DFT results

Within DFT-r2SCAN, triclinic Rb3Na2Y5O10 (rubidium sodium yttrium oxide) (space group P-1) is found to have a mass per unit volume of 4.63 g/cm³ and a cohesive energy of 5.61 eV atom⁻¹.
Within r2SCAN+U, rhombohedral Ca3FeSnO6 (calcium iron tin oxide) (space group R-3c) (remark: the magnetic order is undecided) is found to have a maximum atomic magnetic moment μ_max of 3.50 μ_B, a magnetic polarization J of 0.00 T and an energy by which FM order is favored over the best competing order of -1 meV per magnetic atom.
Within DFT-r2SCAN, orthorhombic NaMn2AsS (space group Amm2) is found to have a theoretical direct gap Eg^dir of 1.37 eV.
orthorhombic Na2PdTe2 (sodium palladium telluride) (space group Cmc2_1) was studied in DFT-HSE06, where its theoretical direct gap Eg^dir equals 1.65 eV, its mass per unit volume equals 4.91 g/cm³ and its decomposition energy ΔEd (compound minus competing phases) equals -11 meV/atom.
monoclinic LaCu3Ga4O12 (lanthanum copper gallium oxide) (space group C2/m) was studied in DFT-r2SCAN, where its mean atomic volume equals 12.2 A^3/atom.
monoclinic NaLiGeO3 (space group P2_1) was studied in DFT-r2SCAN, where its magnetization M equals 0.00 μ_B/atom.
Within QSGW with the vertex, BaHI (space group P4/nmm) is found to have a quasiparticle band gap from QSGW including vertex corrections of 4.60 eV and a minimum direct band gap from QSGW with vertex corrections of 4.60 eV.
orthorhombic LaTaN3 (lanthanum tantalum nitride) (space group Pmmm) was studied in DFT-HSE06, where its theoretical electronic band gap equals 0.00 eV.
Within DD-r2SCANH with spin-orbit coupling, rhombohedral Ba2Cd(BO3)2 (space group R-3m) is found to have a theoretical electronic band gap of 6.63 eV.
Within DFT-r2SCAN, KTa(PO4)2 (space group C2/m) is found to have a theoretical electronic band gap of 3.88 eV.
delafossite CuFeO2 (space group R-3m) was studied in DFT-r2SCAN, where its mean atomic volume equals 11.3 A^3/atom. Measurements on it find a volume of 11.41 Å³/atom (diffraction).
triclinic TaTe4I (space group P-1) was studied in DFT-HSE06, where its theoretical direct gap Eg^dir equals 0.70 eV.
monoclinic Na2FeTeO6 (space group C2/c) was studied in DFT-r2SCAN, where its magnetization M equals 0.00 μ_B/atom.
hexagonal Sc2SnB2 (scandium tin boride) (space group P-6m2) (no spin) was studied in DFT-PBE, where its mass per unit volume equals 5.06 g/cm³, its cohesive energy equals 5.50 eV atom⁻¹ and its DOS at the Fermi level equals 0.66 per eV per atom.
Within DFT-PBE, tetragonal TbRu2Ge2 (terbium ruthenium germanide) (space group I4/mmm) is found to have a formation energy of -0.63 eV atom⁻¹.
Within r2SCAN+U+rVV10, CoBr2 (space group Pnnm) is found to have a theoretical electronic band gap of 2.43 eV. Experimentally, CoBr2 (P-3m1) has a band gap of 3.0 eV (film, 1 layer, scanning tunnelling spectroscopy).